Simulation summary

## VAs (No. 109)
PET-OMAD-S (machine-learned potential) results
volume: 14.7 Å³/atom

## Au3In (No. 221)
DFT (r2SCAN) results
lattice constant a: 4.192 Å
density: 15.91 g/cm³
mean distance to the nearest neighbour: 2.964 Å
mean distance from Au to its 12 nearest neighbours: 2.964 Å

## Ag2CdSiTe4 (No. 121)
TM results
mean electron effective mass: 0.07 m_e

## cubic diamond (C)
DFT (r2SCAN) results
volume: 5.7 Å³/atom
observed: volume 5.67 Å³/atom (303 K, diffraction)

## CaAgSi3 (No. 107)
DFT (r2SCAN) results
resistivity from phonons at 300 K (in the basal plane): 21.54 μΩ cm
resistivity from phonons at 300 K (along c): 103.8 μΩ cm
electron-phonon coupling constant λ: 0.771
electrons' mean free path at 300 K: 6.532 nm

## Ba2Pd2SiGe5 (No. 38), +3.6% shear deformation between [010] and [100]
optB88-vdW results
density of states within about 0.2 eV of the Fermi level: 0.383 states/eV per atom
shear stress: 0.832 GPa

## GaVO4 (No. 63)
DFT (PBEsol) results
bulk modulus: 104 GPa

## C2HgN2S2 (P21/c)
r2SCAN+D3(BJ) results
remark: without LO-TO splitting
highest zone-center phonon frequency: 2191 cm-1
observed: C2HgN2S2 (C2/m): highest zone-centre phonon 2112 cm⁻¹ (Raman spectroscopy)

## RbLaSeTe (No. 160)
RPA@r2SCAN results
formation energy: -1.82 eV/atom

## bct Si (I4/mmm), +1.5% uniaxial strain along [001]
spline MEAM (force field) results
volume: 20.9 Å³/atom
observed: unstrained Si (Fd-3m): volume 20.02 Å³/atom (300 K, diffraction)

## Ge2SSe3 (No. 8), -1.2% biaxial strain parallel to (001)
PBEsol+D3(BJ) results
volume: 24.4 Å³/atom

## Al4Se3S3 (No. 8), +0.5% [001] uniaxial strain
r2SCAN+D3(BJ) results
longest distance from S to its first shell of neighbours: 2.372 Å
mean transverse strain: -0.123 %

## Ti4N (No. 65)
DFT (r2SCAN) results
density of states within about 0.2 eV of the Fermi level: 0.584 states/eV per atom
Drude plasma energy (mean over directions): 2.704 eV
resistivity times mean free path, ρλ (mean over directions): 20.37 10⁻¹⁶ Ω m²

## HfZr3N2 (Amm2)
DFT (PBEsol) results
density of states within about 0.2 eV of the Fermi level: 0.487 states/eV per atom

## Ti2AgZnGa2 (P-6m2), at 12 GPa
DFT (r2SCAN) results
lattice constant a: 4.221 Å
lattice constant c: 5.643 Å
density: 7.790 g/cm³
mean distance to the nearest neighbour: 2.549 Å
mean distance from the Zn site to its 11 nearest neighbours: 2.707 Å

## Ni3Si (Pm-3m), +1% uniaxial strain along [110]
PET-OMAD-S (machine-learned potential) results
remark: without LO-TO splitting
highest zone-center phonon frequency: 338 cm-1